{"compound": "Y₂TeS₂", "space_group": "Immm", "method": "hybrid DFT (HSE06)", "computed minimum vertical gap between the valence and conduction bands [eV]": 2.89}
{"compound": "CH₂-bridged Si(O)–Si surface dimer with Cl bonded to Si(O) and F bonded to Si", "method": "DFT-PBE", "destabilization energy from strain and crowding [eV per dimer]": 1.17, "ionization energy [eV]": 5.24}
{"compound": "TiNF", "space_group": "R-3m", "method": "hybrid DFT (HSE06)", "computed minimum vertical gap between the valence and conduction bands [eV]": 3.12}
{"compound": "CaAlGeH(101̄7) slab", "space_group": "R3̄m", "method": "r2SCAN+rVV10", "surface formation energy [J/m²]": 0.77}
{"compound": "YThN₂(101̄4) slab", "space_group": "R3̄m", "method": "DFT (r2SCAN)", "work function φ [eV]": 1.95}
{"compound": "BeInF3", "space_group": "Pbcm", "method": "r2SCAN+rVV10", "formation energy [eV per atom]": -2.81}
{"compound": "Ca2InN", "space_group": "P63/mmc", "method": "r2SCAN+rVV10", "formation energy [eV per atom]": -0.80}
{"compound": "BaIr₂P₂", "space_group": "I4/mmm", "method": "r2SCAN+rVV10", "volume [Å³/atom]": 19.7, "experimental value": "volume = 19.58 Å³/atom (diffraction)"}
{"compound": "complex of titanium and an adjacent fourfold-coordinated vacancy in HfO₂ with Δμ(O) set to −4 eV", "method": "hybrid DFT (HSE06)", "remark": "Fermi level 2 eV below the conduction edge", "formation energy [eV]": 2.34}
{"compound": "Ge₂N₂S", "space_group": "Cmc2₁", "method": "hybrid DFT (HSE06)", "formation energy [eV per atom]": -0.14}
{"compound": "CuGaSe₂ grown at 950 °C (anion share 1, Cu share 1) with Zn at a doping level of 10^20.7 cm⁻³", "method": "HSE (33% exact exchange) defect energies with mass action", "log₁₀ of the valence-band hole concentration in cm⁻³": 20.00, "log10(compensating charge concentration [cm^-3])": 20.31, "log₁₀(solubility/cm⁻³)": 20.86, "dopant supersaturation [eV]": -0.0404}
{"compound": "TiC on nitride planes Al·Al·Al·Al·Al·Al·Al·Al·Al·Al on GaN at −2% strain, In in channel plane 2", "method": "LDA", "remark": "planes in order from the GaN", "sheet density [10¹²/cm²]": 7.33, "mean energy barrier height [eV]": 2.47, "lowest buckling distance among the nitride planes [Å]": 0.58, "2DEG depth z_2DEG [Å]": 3.53, "energy difference between subbands [eV]": 1.02}
{"compound": "TlCaBr₃", "space_group": "Cmcm", "method": "hybrid DFT (HSE06)", "computed minimum vertical gap between the valence and conduction bands [eV]": 4.69}
{"compound": "beta-SnWO₄", "method": "DFT (r2SCAN)", "formation energy [eV per atom]": -2.00, "experimental value": "SnWO4 (phase not stated): formation enthalpy = -1163 kJ/mol (298 K)"}
{"compound": "Hf center in a CHA zeosil containing 3 Ge", "method": "r2SCAN-D4", "magnitude of the H₂O adsorption energy [kJ mol⁻¹]": 91.8, "ρ [g/cc]": 2.07, "maximum free sphere diameter Df [Å]": 3.6}
{"compound": "silicon doped with 5×10¹⁶ cm⁻³ bismuth and strained by −0.2%", "method": "effective-mass theory with HSE06 parameters and dopant level", "binding energy [meV]": 47.8, "r.m.s. radius [nm]": 2.42}